formula & space group & system & theory & remark & result & lab value \\
\hline
K$_4$Nb$_6$O$_{17}$ & Pna2$_1$, no. 33 & - & r2SCAN+D3 & without LO-TO splitting & highest zone-center phonon frequency 926 cm-1 & - \\
Mn$_3$B$_4$ & Immm, no. 71 & - & SCAN & - & lattice constant a 2.936 Å; lattice constant b 3.005 Å; lattice constant c 12.822 Å & a = 2.96, b = 3.032, c = 12.86 Å (diffraction, on the paper's own axes) \\
AuCu3-type LuPd$_3$ & - & - & r2SCANh & - & formation energy -0.99 eV/atom & - \\
PbFCl-type BiOBr & - & - & PBE0 & without LO-TO splitting & highest zone-center phonon frequency 501 cm-1 & - \\
In$_4$Te$_3$ & Pnnm, no. 58 & - & r2SCAN+D4 & - & formation energy -0.39 eV/atom & formation enthalpy = -235.5 kJ/mol (powder, 298.15 K, bomb calorimetry of the reaction with Te to InTe) \\
rutile ZnF$_2$ & - & - & HSE06 & - & volume 11.8 Å³/atom & volume = 11.56 Å³/atom (diffraction) \\
monoclinic B$_2$S$_3$ & - & - & revPBE & it relaxed far from the starting structure & volume 41.9 Å³/atom & volume = 20.04 Å³/atom (diffraction) \\
Co$_2$MnGe & Fm-3m, no. 225 & - & RPBE & - & volume 12.1 Å³/atom & - \\
CdCl2-type FeCl$_2$ & - & - & revTPSS & it relaxed far from the starting structure & volume 26.4 Å³/atom & volume = 21.91 Å³/atom (diffraction) \\
Pb2VO2(SeO3)2Cl & P21 & - & revPBE+D3 & D3 may have made this false & lattice constant a 8.397 Å; lattice constant b 5.347 Å; lattice constant c 10.723 Å; cell angle β 111.17 degrees & a = 8.333, b = 5.317, c = 10.71 Å (single crystal, 293 K, single-crystal X-ray diffraction, on the paper's own axes) \\
YbAgGe & P-62m, no. 189 & - & rVV10 & - & volume 21.4 Å³/atom & volume = 19.81 Å³/atom (diffraction) \\
tetragonal AuCsBr₃ perovskite & I4/mmm, #139 & - & PBE0 & - & lattice constant a 7.964 Å; lattice constant c 11.709 Å & a = 7.787 Å (tetragonal distorted perovskite, single crystal, 298 K, single-crystal X-ray diffraction) \\
xenotime HoPO$_4$ & - & - & rVV10 & without LO-TO splitting & highest zone-center phonon frequency 995 cm-1 & highest zone-centre phonon = 1057 cm⁻¹ (Raman) \\
BiPS4 & Ibca & - & HSE06+D3 & - & theoretical band gap 2.27 eV & - \\
Zr$_2$SnC MAX phase & - & - & r2SCAN+D3 & - & lattice constant a 3.358 Å; lattice constant c 14.603 Å & a = 3.35, c = 14.57 Å (MAX phase) \\
alpha-Sn & Fd-3m, no. 227 & - & HSEsol & - & volume 34.1 Å³/atom & volume = 34.19 Å³/atom (diffraction) \\
zinc-blende AlP & F-43m & - & r2SCAN-L & - & lattice constant a 5.463 Å & a = 5.467 Å \\
rhodochrosite (MnCO₃) & R-3c & - & PBEsol & - & isotropic shear modulus 45.1 GPa; isotropic Young's modulus 119 GPa; isotropic Poisson's ratio 0.316; elastic constant C11 210 GPa; elastic constant C12 90.9 GPa; elastic constant C13 72.5 GPa & C11 = 224 GPa (Brillouin scattering), C12 = 93 GPa (Brillouin scattering), C13 = 76 GPa (Brillouin scattering) \\
γ-CsPbI3 & Pnma & - & HSE06 & - & volume 49.7 Å³/atom & volume = 47.46 Å³/atom (295 K, diffraction) \\
Sr$_5$Nb$_4$O$_{15}$ & P-3c1, no. 165 & - & BLYP & - & lattice constant a 5.762 Å; lattice constant c 23.537 Å & a = 5.655 Å (powder X-ray diffraction) \\
LaCoGe3 & I4mm & - & revPBE & - & formation energy -0.58 eV/atom & - \\
CsLu7S11 & Cmce & on the r2SCAN+rVV10 structure & HSE06 & - & theoretical band gap 2.78 eV & - \\
EuCd$_2$P$_2$ & P-3m1, no. 164 & - & vdW-DF-cx & - & lattice constant a 4.301 Å; lattice constant c 6.939 Å & a = 4.325, c = 7.177 Å (trigonal CaAl2Si2-type, 298 K, XRD) \\
CsInTe$_2$ & C2/c, no. 15 & - & PBEsol & - & formation energy -0.71 eV/atom & - \\